Calculated properties

Within SCAN, Hg2Pr (P6/mmm, hexagonal) (shear strain of +1.2% between the [1-100] and [0001] directions) (remark: not the ground state; doubtful: it relaxed to a cell whose proportions differ from the given one's by over 8%) is found to have a net spin moment of 0.86 Bohr magnetons per atom.
Sn2PbSSe2 (P-3m1, trigonal) ((11-20) biaxial strain, ε = -3.6%) was studied in RPBE (remark: without LO-TO splitting), where its ω_max(Γ) equals 207 cm^-1.
Ba4GaTaO8 (C2/m) (+3.6% uniaxial strain along [100], other dimensions held) was studied in DFT-PBE, where its calculated lowest direct band-gap energy E_dir equals 3.348 eV.
W4K3N12 (Im-3m, cubic) (under 8 GPa) was studied in DFT-PBEsol, where its cell volume per atom equals 12.8 Å³ per atom.
A two-dimensional (2D) nanosheet of ZrHf4Se10 (isotropic in-plane strain of +4.8%) was studied in DFT-PBEsol, where its electron affinity (EA) equals 4.98 eV.
Experimentally, VN (Fm-3m) has a volume of 8.79 Å³/atom (diffraction). vanadium(III) nitride (P63/mmc, hexagonal) was studied in DFT-PBEsol, where its cell volume per atom equals 8.3 Å³ per atom.
Within DFT-PBEsol, SnTiCa2O6 (I4/m, tetragonal) is found to have a ρ_calc of 4.822 g/cm^3, an average nearest-neighbour interatomic distance of 2.052 Å, a length of lattice vector a of 5.456 Å, a c-axis length of 7.932 Å and an average Ca-site bond length (12 nearest neighbors) of 2.771 Å.
Experiment gives unstrained SiC (6H, P63mc) a hole mass of 1 m_e (single overall value). Within GFN1-xTB (tight binding), 2H-SiC (P63mc) (-1.5% uniaxial strain along [11-20]) is found to have a directionally averaged hole effective mass (harmonic mean) of 1.057 m_0, a strain-induced change in total energy of 2.849 meV atom⁻¹ and a uniaxial stress (tension positive) of -5.383 GPa.
As measured, Si3N4 (β, P63) has a formation enthalpy of -827.8 kJ/mol, or -1.226 eV/atom. Within r²SCAN+rVV10, willemite-II trisilicon tetranitride (remark: doubtful: it includes the strain energy of another functional's geometry) is found to have an E_form of -1.30 eV atom⁻¹.
Within PET-MAD-S 1.6 (machine-learned potential), AlNbN (P4/nmm, tetragonal) is found to have a cell volume per atom of 13.2 Å³ per atom.
CuSrBaO3 (Imm2, orthorhombic) ((001) biaxial strain, ε = +1%) was studied in DFT-PBE, where its strain-induced change in total energy equals 1.317 meV atom⁻¹ and its mean biaxial stress (tension positive) equals 1.391 GPa.
Within DFT (LDA), Al2YLaO6 (R32, rhombohedral) is found to have an effective mass of electrons of 1.29 m_0.
GaSc3N4 (P4/mmm, tetragonal) was studied in SevenNet-0 (machine-learned potential), where its bulk elastic modulus equals 226 GPa.
In8Te2Se3S3 (P3m1) was studied in PBE+D3(BJ), where its calculated energy gap equals 0.24 eV.
Within WC, NaAuO2 (C2/m) is found to have a calculated lowest direct band-gap energy E_dir of 1.482 eV.
Ta2ZrC3 (P21/m, monoclinic) (+0.5% strain applied along the [001] axis) was studied in DFT-PBEsol, where its cell volume per atom equals 11.5 Å³ per atom.